DFT results

Crystal & Space group & Case & measured & Method & Remark & Result \\
\hline
cubic perovskite NaMoO$_{3}$ & - & - & - & DFT (PBE) & doubtful & density of states within about 0.2 eV of the Fermi energy 0.213 states/eV per atom \\
TiCl$_{4}$ (titanic chloride) & P2/c, #13 & in the unit cell of HfCl$_{4}$ & - & GLLB-SC & doubtful & m$_{e}$* 6.69 mₑ \\
Al2BN3 & P3m1 & at 8 GPa & - & r2SCAN meta-GGA & - & cell volume per atom 8.7 Å^3/atom \\
Li$_{2}$PtCd & F$\bar{4}$3m, #216 & - & - & DFT (PBE) & - & elastic constant C$_{44}$ 33.53 GPa; Hill-averaged Poisson ratio 0.416 \\
6H-zinc(II) sulfide & P6$_{3}$mc, #186 & - & ZnS (8-layer polytype, P63mc): volume = 19.71 Å³/atom (diffraction) & Stillinger-Weber (force field) & - & cell volume per atom 19.7 Å^3/atom \\
BaCaZr$_{2}$O$_{6}$ & P4/mmm, #123 & - & - & rigid-ion Morse (force field) & - & cell volume per atom 14.4 Å^3/atom \\
Y$_{4}$AgHg$_{2}$Ga & R$\bar{3}$m, #166 & - & - & DFT (PBEsol) & - & computed band gap 0.00 eV \\
RuOS & Pmn2$_{1}$, #31 & under biaxial strain of +1.6% in the (001) plane, other dimensions fixed & - & DFT (PBEsol) & - & strain energy 9.151 meV atom⁻¹; direction-averaged in-plane stress σ$_{ip}$ (positive for tension) 7.745 GPa \\